First-principles data

According to WC, Hf3VC3N (R3m) (remark: doubtful: it includes the strain energy of another functional's geometry) has a ΔEf of -1.20 eV atom⁻¹.
According to r²SCAN+D3(BJ), orthorhombic AlMg2Si2 (Immm, orthorhombic) has a density of electronic states g(E) within roughly 0.2 eV on either side of the Fermi level of 0.307 states/eV per atom.
According to SevenNet-l3i5 (machine-learned potential), SrMg2V2O8 (R3m) has a volume per atom of 13.0 A^3/atom.
According to WC, trigonal Eu2H3Br (P-3m1, trigonal) has a magnetic moment per atom of 2.33 μB per atom.
At the r2SCAN meta-GGA level, DyFe3B2 (P6/mmm) (+6.75% shear strain between [11-20] and [0001]) shows a density of electronic states g(E) within roughly 0.2 eV on either side of the Fermi level of 0.863 states/eV per atom, a near-EF spin polarization of -70.70 % and a largest local spin magnetic moment μ_spin of 4.629 Bohr magnetons.
According to DFT (PBEsol), orthorhombic InMn5 (Cmmm, orthorhombic) has a volume per atom of 12.3 A^3/atom.
According to r2SCAN meta-GGA, Ba2Sr2Se3Te (I4/mmm) (at 8 GPa) has a theoretical band-gap energy of 1.81 eV.
At the r2SCAN meta-GGA level, orthorhombic Ti3TaC2Si2 (Pmm2, orthorhombic) (P = 9 GPa) shows a volume per atom of 13.2 A^3/atom.
At the r2SCAN meta-GGA level, trigonal Al2MoTi3 (P-3m1, trigonal) shows a volume per atom of 16.0 A^3/atom.
According to DD-RSH-CAM, trigonal ZnBr2 (P-3m1, trigonal) has a theoretical smallest valence-to-conduction band gap at the same k-point of 5.460 eV.
According to r2SCAN meta-GGA, orthorhombic CuSrBaP2 (Cmc21, orthorhombic) (+1% (001) biaxial strain) has a volume per atom of 27.4 A^3/atom.
At the HSE06 hybrid DFT level, monoclinic Co3Ru7W2 (Pm, monoclinic) (remark: doubtful: the cells may be in different spin or electronic states, so their differences needn't come from the stated change) shows a magnetic moment per atom of 0.47 μB per atom.
At the HSE06 hybrid DFT level, YNiSb (F-43m) (+1.6% biaxial strain in the (001) plane) shows a theoretical smallest valence-to-conduction band gap at the same k-point of 1.405 eV.
At the DFT (PBEsol) level, tetragonal In12NiCo (I4/mmm, tetragonal) (+1.5% biaxial strain parallel to (110), zero out-of-plane strain) shows a density of electronic states g(E) within roughly 0.4 eV on either side of the Fermi level of 0.567 states/eV per atom and a direction-averaged in-plane stress σip (positive for tension) of 1.670 GPa.
According to PBEsol+SOC, tetragonal Pt2FeTi (I4/mmm, tetragonal) has a theoretical band-gap energy of 0.00 eV.
According to DFT (PBEsol), Pd2PtFe5 (Cmmm) has a volume per atom of 12.9 A^3/atom.
As measured, UAsTe (I4/mmm) has a volume of 24.79 Å³/atom (diffraction). According to DFT-LDA, tetragonal UAsTe (I4/mmm, tetragonal) has a volume per atom of 23.0 A^3/atom.
According to DFT (PBEsol), hexagonal LuKO2 (P63/mmc, hexagonal) (P = 20 GPa) has a theoretical band-gap energy of 3.45 eV.
At the DFT (PBEsol) level, rhombohedral ordered Mg0.5Cd0.5Se0.5Te0.5 (R3m, rhombohedral) shows a me* of 0.12 m0.
According to vdW-DF2, cubic ordered V6GaSi0.5Ge0.5 (Fm-3, cubic) has a ΔEf of -0.14 eV atom⁻¹.
According to DFT (PBEsol), monoclinic W8Ta2Hf (C2/m, monoclinic) has a density of electronic states g(E) within roughly 0.4 eV on either side of the Fermi level of 0.511 states/eV per atom, a VRH shear modulus G of 111.6 GPa, a polycrystalline Young's modulus (Hill) of 294.6 GPa, a Poisson's ratio (Voigt–Reuss–Hill average) of 0.320, a polycrystalline P-wave velocity of 4.757 km/s and a polycrystalline shear wave velocity of 2.449 km/s.
According to DFT (PBEsol), cubic Co2La (Fd-3m, cubic) (AFM, alternating (001) planes) has a density of electronic states g(E) within roughly 0.2 eV on either side of the Fermi level of 1.401 states/eV per atom, a largest local spin magnetic moment μ_spin of 0.003 Bohr magnetons and a total energy with respect to the ferromagnetically initialised solution of -0.09 meV per Co atom.
At the PET-OMat-S+D3(BJ) (machine-learned potential) level, rhombohedral Hg7S2Se2Te3 (R3m, rhombohedral) shows a softest optical mode frequency at q = 0 (negative if unstable) of 11.49 cm^-1.
At the PBEsol+DMFT level, tetragonal Pd6FeHf (P4/mmm, tetragonal) (-2.4% (001) biaxial strain) shows a theoretical band-gap energy of 0.00 eV.